Calculated properties

Formula  Symmetry  System  measured  Method  Cell volume per atom [A^3/atom]
wurtzite aluminium nitride  P63mc  uniaxially strained by +2.4% along [11-20]  unstrained AlN (P63mc): volume = 10.43 Å³/atom (diffraction)  DFT-PBE  11